Relaxed structures from a DFT study of Ca on Pb's site in PbTiO3 (P4mm)

They can include metastable forms and reference structures, such as a clean host or a free molecule. Learned potentials proposed many of the starting structures, and made any amorphous part.

A periodic cell (CaO36Pb11Ti12), relaxed in r2SCAN with forces of up to 0.13 eV/Å left:
60
Lattice="7.6846 -3.8423 4.4826 3.8423 7.6846 -4.4826 -3.8423 7.6846 4.4826" pbc="T T T"
Ca 3.837 7.675 -4.247
O 3.837 5.766 -2.775
Ti 5.749 5.776 -2.325
O 1.781 1.784 -0.603
O 1.916 5.784 -0.571
O 5.752 5.771 -0.565
O 1.927 9.597 -0.577
Pb -0.01 3.828 0.114
Pb 7.715 3.842 0.098
Pb 3.852 3.859 0.112
Pb 0.009 7.693 0.098
Pb 3.842 7.701 0.121
Pb 7.688 7.689 0.098
Pb -0.012 11.543 0.129
Pb 3.832 11.519 0.12
O 1.906 -0.008 1.701
O 5.777 -0.015 1.684
O -0.006 1.911 1.692
O 3.836 1.913 1.665
O 7.695 1.923 1.655
O 1.915 3.839 1.672
O 5.757 3.844 1.667
O 9.609 3.843 1.699
O -0.013 5.774 1.703
O 3.846 5.761 1.684
O 7.697 5.756 1.655
O 1.927 7.693 1.696
O 5.781 7.702 1.693
O -0.01 9.595 1.718
O 3.852 9.625 1.711
O 1.907 11.532 1.685
Ti 1.906 1.907 2.129
Ti 5.769 1.915 2.105
Ti 1.912 5.768 2.127
Ti 5.778 5.771 2.116
Ti 9.62 5.751 2.145
Ti 5.796 9.636 2.117
Ti 9.616 1.931 2.152
Ti 1.915 9.61 2.155
O 5.904 -2.05 3.864
O 1.913 1.913 3.888
O 5.779 1.921 3.863
O 1.926 5.773 3.885
O 5.792 5.763 3.873
O -2.056 5.897 3.876
O 1.921 9.607 3.912
O 5.929 9.75 3.868
Pb 3.854 3.846 4.496
Pb -0.027 7.674 4.593
Pb 3.836 7.676 4.584
O 3.848 1.929 6.082
O 1.934 3.843 6.085
O 5.745 3.843 6.101
O 3.844 5.753 6.084
O 5.755 0.005 6.174
O 0 5.752 6.181
O 5.751 7.681 6.182
Ti 5.74 1.945 6.605
Ti 1.944 5.739 6.594
Ti 5.742 5.739 6.611

A periodic cell (CaO36Pb11Ti12, charge +2), relaxed in r2SCAN with forces of up to 0.23 eV/Å left:
60
Lattice="7.6846 -3.8423 4.4826 3.8423 7.6846 -4.4826 -3.8423 7.6846 4.4826" pbc="T T T"
O 3.833 5.783 -2.888
Ti 5.684 5.675 -2.355
O 1.877 1.878 -0.617
O 5.639 5.716 -0.596
O 1.943 5.772 -0.619
O 1.926 9.534 -0.632
Pb 7.678 3.791 0.042
Pb 0.023 3.929 0.008
Pb 3.863 3.89 0.058
Pb -0.005 7.705 0.082
Pb 3.819 7.704 0.07
Pb 7.71 7.696 0.117
Pb 3.831 11.563 0.124
O 7.709 1.937 1.637
O 9.607 3.84 1.586
O 5.802 0.01 1.69
O 5.75 3.84 1.681
O 3.804 5.737 1.712
O 0.008 5.793 1.686
O 7.665 5.762 1.699
O 1.925 7.7 1.7
O 5.763 7.68 1.68
O 0.007 9.611 1.672
O 3.828 9.637 1.684
O 1.908 11.54 1.706
O 1.523 0.289 1.757
O 0.404 1.324 1.77
O 3.883 1.863 1.771
O 1.835 3.859 1.775
Ti 5.762 9.615 2.048
Ti 5.833 1.924 2.147
Ti 9.637 1.938 2.097
Ti 9.474 5.694 2.1
Ti 5.7 5.764 2.132
Ti 1.906 9.59 2.145
Ti 1.893 5.815 2.177
Ti 2.12 2.103 2.315
O 5.88 9.723 3.807
O 5.935 -2.003 3.917
O 5.872 1.868 3.91
O 5.756 5.771 3.891
O -2.009 5.909 3.902
O 1.855 5.852 3.938
O 1.889 9.595 3.908
O 2.002 1.992 4.08
Ca 7.587 11.411 4.406
Pb 0.058 7.719 4.524
Pb 7.621 7.668 4.522
Pb 3.894 3.895 4.605
Pb 3.854 7.675 4.571
O 3.894 1.884 6.139
O 1.891 3.902 6.149
O 3.834 5.766 6.147
O 5.77 7.699 6.133
O 5.934 -0.103 6.181
O 5.751 3.835 6.162
O -0.109 5.939 6.229
Ti 5.785 1.933 6.63
Ti 1.939 5.79 6.641
Ti 5.767 5.768 6.616

A periodic cell (CaO69Pb22Ti23), relaxed in r2SCAN:
115
Lattice="-11.5269 3.8423 0 0 -11.5269 4.4826 -3.8423 7.6846 8.9651" pbc="T T T"
Ca -11.53 3.84 0.213
O -3.834 -1.917 1.668
O -9.607 0.009 1.667
O -5.772 0 1.67
O -1.912 0 1.701
O -11.527 1.93 1.703
O -7.693 1.927 1.662
O -3.835 1.917 1.665
O -9.616 3.842 1.694
Ti -9.608 -1.919 2.127
Ti -5.757 -1.92 2.119
Ti -1.904 -1.906 2.147
Ti -9.618 1.939 2.143
Ti -5.765 1.924 2.114
Ti -1.905 1.909 2.139
O -9.758 -5.914 3.869
O -5.75 -5.774 3.892
O -1.921 -5.752 3.889
O -9.602 -1.908 3.883
O -5.766 -1.925 3.877
O -1.919 -1.92 3.907
O -9.599 1.926 3.902
O -5.766 1.933 3.873
O -1.919 1.932 3.899
O -9.599 5.764 3.897
Pb -7.719 -7.691 4.578
Pb -3.845 -7.686 4.585
Pb -11.525 -3.872 4.575
Pb -7.685 -3.837 4.582
Pb -3.838 -3.841 4.574
Pb -11.519 0.003 4.577
Pb -7.684 0.012 4.572
Pb -3.838 0.009 4.582
Pb -3.842 3.838 4.575
Pb -11.52 3.853 4.591
Pb -7.677 3.858 4.599
O -5.756 -7.687 6.133
O -1.916 -7.697 6.133
O -7.696 -5.77 6.13
O -3.843 -5.771 6.143
O -9.605 -3.853 6.136
O -5.77 -3.842 6.139
O -11.521 -1.923 6.146
O -7.686 -1.929 6.134
O -11.526 -5.771 6.178
O -1.918 -3.845 6.157
O -3.843 -1.921 6.156
O -9.6 -0.001 6.161
O -5.766 0.006 6.151
O -11.52 1.923 6.161
O -7.68 1.928 6.164
O -3.843 1.919 6.167
O -13.447 3.847 6.161
O -9.601 3.847 6.173
O -5.752 3.857 6.192
O -11.528 5.769 6.174
O -7.672 5.78 6.197
O -13.462 7.697 6.194
Ti -9.62 -5.778 6.619
Ti -5.774 -5.769 6.582
Ti -1.912 -5.773 6.59
Ti -9.606 -1.927 6.599
Ti -5.766 -1.913 6.595
Ti -1.915 -1.918 6.603
Ti -9.6 1.921 6.618
Ti -5.762 1.928 6.626
Ti -13.448 5.769 6.627
Ti -9.603 5.768 6.63
Ti -5.732 5.796 6.611
O -5.782 -5.778 8.34
O -13.436 -1.941 8.348
O -9.604 -1.934 8.359
O -5.778 -1.915 8.352
O -13.438 1.925 8.36
O -9.602 1.921 8.377
O -5.767 1.907 8.382
O -13.449 5.749 8.384
O -9.619 5.769 8.387
O -5.606 5.917 8.361
O -13.603 9.756 8.359
Pb -3.843 -3.845 8.981
Pb -11.536 -3.835 9.085
Pb -7.696 -3.844 9.058
Pb -11.518 -0.007 9.058
Pb -7.676 -0.012 9.081
Pb -3.842 0.008 9.061
Pb -11.536 3.83 9.076
Pb -7.689 3.833 9.084
Pb -3.842 3.871 9.078
Pb -11.525 7.68 9.078
Pb -7.655 7.684 9.069
O -3.842 -5.75 10.569
O -5.748 -3.843 10.568
O -3.842 -1.935 10.569
O -13.462 -0.002 10.568
O -9.597 -0.006 10.646
O -7.683 1.926 10.638
O -3.842 1.923 10.646
O -9.602 3.836 10.638
O -5.761 3.851 10.636
O -11.526 5.766 10.633
O -9.612 -3.84 10.651
O -11.539 -1.908 10.674
O -7.674 -1.936 10.672
O -5.753 -0.011 10.671
O -11.537 1.904 10.671
O -13.456 3.829 10.669
Ti -5.736 -1.95 11.086
Ti -13.478 -1.892 11.091
Ti -9.605 -1.924 11.114
Ti -13.477 1.89 11.085
Ti -9.61 1.912 11.101
Ti -5.759 1.922 11.098
O -5.614 -2.074 12.838
O -9.605 -1.927 12.867

A periodic cell (CaO36Pb11Ti12), relaxed in HSE06:
60
Lattice="7.6846 -3.8423 4.4826 3.8423 7.6846 -4.4826 -3.8423 7.6846 4.4826" pbc="T T T"
Ca 3.836 7.676 -4.234
O 3.837 5.766 -2.781
Ti 5.748 5.778 -2.32
O 1.776 1.777 -0.632
O 1.916 5.781 -0.6
O 5.751 5.768 -0.599
O 1.925 9.597 -0.607
Pb -0.012 3.827 0.149
Pb 7.72 3.841 0.137
Pb 0.004 7.693 0.127
Pb 3.842 7.703 0.147
Pb 7.692 7.685 0.134
Pb 3.828 11.523 0.148
Pb 3.849 3.853 0.152
Pb -0.012 11.543 0.159
O 1.907 -0.008 1.69
O 5.782 -0.015 1.68
O -0.007 1.911 1.684
O 3.835 1.907 1.665
O 7.696 1.924 1.655
O 1.912 3.839 1.671
O 5.757 3.843 1.661
O 9.613 3.843 1.692
O -0.014 5.776 1.704
O 3.846 5.762 1.675
O 7.697 5.756 1.655
O 1.927 7.694 1.688
O 5.783 7.702 1.69
O -0.014 9.593 1.72
O 3.854 9.628 1.706
O 1.906 11.533 1.684
Ti 1.903 1.905 2.137
Ti 5.771 1.916 2.115
Ti 1.912 5.769 2.135
Ti 5.779 5.77 2.125
Ti 5.8 9.639 2.123
Ti 9.617 1.935 2.162
Ti 9.621 5.751 2.155
Ti 1.915 9.61 2.16
O 5.908 -2.055 3.831
O 5.778 1.919 3.831
O 5.789 5.763 3.841
O -2.063 5.901 3.844
O 5.932 9.755 3.834
O 1.913 1.913 3.856
O 1.927 5.773 3.852
O 1.922 9.605 3.877
Pb 3.854 3.846 4.522
Pb -0.026 7.672 4.628
Pb 3.842 7.68 4.619
O 3.847 1.93 6.073
O 1.933 3.844 6.077
O 5.743 3.843 6.096
O 3.844 5.754 6.077
O 5.757 0.006 6.175
O 0.002 5.753 6.182
O 5.756 7.68 6.186
Ti 5.738 1.949 6.613
Ti 1.949 5.737 6.602
Ti 5.737 5.736 6.621

A periodic cell (CaO36Pb11Ti12, charge +2), relaxed in HSE06 with forces of up to 0.15 eV/Å left:
60
Lattice="7.6846 -3.8423 4.4826 3.8423 7.6846 -4.4826 -3.8423 7.6846 4.4826" pbc="T T T"
O 3.843 5.788 -2.878
Ti 5.691 5.652 -2.343
O 1.844 1.85 -0.657
O 1.942 5.78 -0.651
O 1.913 9.543 -0.652
O 5.643 5.705 -0.619
Pb 0.005 3.939 0.044
Pb 7.681 3.787 0.076
Pb 3.88 3.897 0.101
Pb -0.008 7.706 0.112
Pb 3.82 7.712 0.097
Pb 7.689 7.712 0.141
Pb -0.066 11.515 0.084
Pb 3.842 11.55 0.152
O 7.711 1.94 1.636
O 9.606 3.861 1.591
O 5.799 0.009 1.688
O 5.752 3.843 1.679
O 3.801 5.74 1.703
O 0.002 5.791 1.681
O 7.645 5.766 1.709
O 1.921 7.697 1.695
O 5.759 7.682 1.682
O 0.004 9.604 1.681
O 3.83 9.639 1.687
O 1.901 11.529 1.712
O 1.57 0.301 1.75
O 0.476 1.281 1.767
O 3.894 1.878 1.771
O 1.84 3.858 1.773
Ti 9.641 1.952 2.106
Ti 9.434 5.706 2.115
Ti 5.69 5.766 2.147
Ti 5.764 9.618 2.059
Ti 5.835 1.925 2.152
Ti 1.891 5.815 2.177
Ti 1.904 9.58 2.155
Ti 2.134 2.107 2.32
O 5.894 9.737 3.78
O 5.946 -2.017 3.873
O 5.88 1.866 3.878
O 5.742 5.773 3.868
O -2.024 5.918 3.855
O 1.851 5.855 3.9
O 1.891 9.59 3.88
O 2.009 1.994 4.059
Ca 7.601 11.42 4.429
Pb 3.886 3.897 4.61
Pb 0.067 7.706 4.566
Pb 3.849 7.677 4.601
O 3.889 1.885 6.131
O 5.742 3.834 6.144
O 1.898 3.901 6.142
O 3.831 5.768 6.133
O 5.769 7.706 6.136
O 5.92 -0.115 6.164
O -0.115 5.919 6.215
Ti 5.775 1.943 6.623
Ti 1.945 5.783 6.639
Ti 5.761 5.768 6.617

A periodic cell (CaO36Pb11Ti12, charge +2), relaxed in DD-RSH-CAM with forces of up to 0.17 eV/Å left:
60
Lattice="7.6846 -3.8423 4.4826 3.8423 7.6846 -4.4826 -3.8423 7.6846 4.4826" pbc="T T T"
O 3.844 5.796 -2.871
Ti 5.688 5.638 -2.339
O 1.838 1.84 -0.683
O 1.937 5.779 -0.666
O 1.901 9.546 -0.659
O 5.638 5.691 -0.627
Pb 7.687 3.785 0.092
Pb -0.001 3.949 0.065
Pb 3.89 3.902 0.114
Pb -0.007 7.71 0.127
Pb 3.815 7.714 0.11
Pb -0.077 11.522 0.104
Pb 7.675 7.717 0.157
Pb 3.842 11.548 0.173
O 7.711 1.945 1.635
O 9.609 3.87 1.599
O 5.797 0.006 1.689
O 5.75 3.841 1.685
O 3.801 5.747 1.702
O -0.002 5.781 1.682
O 7.631 5.765 1.715
O 1.919 7.695 1.69
O 5.76 7.687 1.681
O 0.001 9.602 1.679
O 3.831 9.641 1.682
O 1.893 11.524 1.715
O 1.605 0.304 1.751
O 0.513 1.267 1.764
O 3.905 1.884 1.784
O 1.854 3.86 1.791
Ti 5.769 9.624 2.048
Ti 5.833 1.922 2.15
Ti 9.64 1.954 2.104
Ti 9.409 5.708 2.123
Ti 5.689 5.768 2.141
Ti 1.901 9.579 2.145
Ti 1.888 5.813 2.171
Ti 2.146 2.107 2.33
O -2.035 5.925 3.839
O 5.902 9.753 3.757
O 5.95 -2.026 3.853
O 5.89 1.853 3.866
O 5.735 5.778 3.852
O 1.849 5.863 3.884
O 1.89 9.585 3.859
O 2.012 1.991 4.058
Ca 7.605 11.421 4.455
Pb 3.891 3.902 4.627
Pb 0.078 7.704 4.585
Pb 3.846 7.676 4.62
O 3.891 1.887 6.116
O 5.743 3.832 6.138
O 1.899 3.9 6.123
O 3.829 5.769 6.128
O 5.769 7.711 6.136
O 5.9 -0.119 6.163
O -0.118 5.9 6.211
Ti 5.77 1.951 6.622
Ti 1.949 5.778 6.633
Ti 5.763 5.768 6.606

A periodic cell (CaO36Pb11Ti12), relaxed in DD-RSH-CAM:
60
Lattice="7.6846 -3.8423 4.4826 3.8423 7.6846 -4.4826 -3.8423 7.6846 4.4826" pbc="T T T"
Ca 3.836 7.675 -4.224
O 3.837 5.766 -2.784
Ti 5.746 5.778 -2.323
O 1.776 1.777 -0.648
O 1.917 5.78 -0.615
O 5.751 5.768 -0.614
O 1.926 9.597 -0.623
Pb 0.004 7.693 0.141
Pb -0.011 3.826 0.165
Pb 7.721 3.841 0.155
Pb 3.85 3.855 0.17
Pb 3.842 7.703 0.16
Pb 7.691 7.687 0.153
Pb -0.011 11.545 0.176
Pb 3.829 11.522 0.166
O 1.908 -0.008 1.687
O 5.782 -0.015 1.68
O -0.007 1.911 1.681
O 3.835 1.907 1.666
O 7.695 1.924 1.659
O 1.912 3.84 1.673
O 5.757 3.843 1.662
O 9.613 3.843 1.689
O -0.013 5.776 1.704
O 3.846 5.763 1.674
O 7.696 5.757 1.659
O 1.927 7.694 1.688
O 5.782 7.702 1.689
O -0.014 9.594 1.72
O 3.854 9.628 1.706
O 1.907 11.532 1.687
Ti 1.902 1.904 2.134
Ti 5.77 1.916 2.114
Ti 1.912 5.769 2.134
Ti 5.778 5.77 2.123
Ti 5.801 9.639 2.12
Ti 9.618 1.936 2.159
Ti 9.622 5.75 2.151
Ti 1.914 9.609 2.159
O 5.908 -2.056 3.816
O 1.913 1.913 3.841
O 5.776 1.919 3.817
O 1.928 5.772 3.838
O 5.787 5.762 3.826
O -2.063 5.901 3.828
O 5.931 9.755 3.818
O 1.922 9.605 3.863
Pb 3.854 3.847 4.54
Pb -0.028 7.672 4.644
Pb 3.841 7.678 4.638
O 3.848 1.93 6.075
O 1.933 3.844 6.079
O 5.744 3.843 6.097
O 3.844 5.754 6.08
O 5.758 0.007 6.177
O 0.002 5.753 6.184
O 5.757 7.679 6.188
Ti 5.738 1.95 6.61
Ti 1.949 5.737 6.598
Ti 5.737 5.735 6.618
